DFT results

Crystal, Space group, System, Functional, Result, observed
cubic Cd3S4Zn, #215, -, PBE0@PBE, calculated Eg^dir 3.000 eV, -
zinc-blende silicon carbide, -, "+1% biaxial strain in the (111) plane, other dimensions held", PET-OMat-S (machine-learned potential), E_strain 3.658 meV/atom; mean in-plane normal stress in the tension-positive convention 5.456 GPa, -
trigonal N3Nb2Si, #164, -, revPBE, N(E) within ~0.4 eV of EF 0.333 states/eV per atom, -
rhombohedral magnesium oxide, #166, +0.5% biaxial strain in the (0001) plane, PET-MAD-S 1.6 (machine-learned potential), volume per atom 9.4 A^3/atom, "unstrained MgO (Fm-3m): volume = 9.35 Å³/atom (300 K, diffraction)"
monoclinic PdPt3Si4, #6, -, PET-OMat-S (machine-learned potential), E_form -0.64 eV/atom, -
cubic tungsten trioxide, #221, +1% biaxial strain in the (001) plane, GW (G0W0@PBEsol), calculated Eg^dir 2.101 eV, "unstrained WO3 (P21/c): smallest direct gap = 3.5 eV (direct optical gap, photoelectrochemical)"
Mg4SSeTe2, Cm, -, PET-MAD-S 1.6 (machine-learned potential), bulk modulus B0 43 GPa, -
Ta3NbN4, C2/c, -, PET-OMat-S (machine-learned potential), isotropic shear modulus μ (Hill approximation) 178.2 GPa; VRH Young's modulus 455.8 GPa; highest Gamma-point phonon wavenumber of the calculated cell 637.1 1/cm; total energy with respect to the Imm2-ordered phase -1.410 meV/atom; ν (Hill average) 0.279; isotropic aggregate VP 6.611 km s⁻¹, -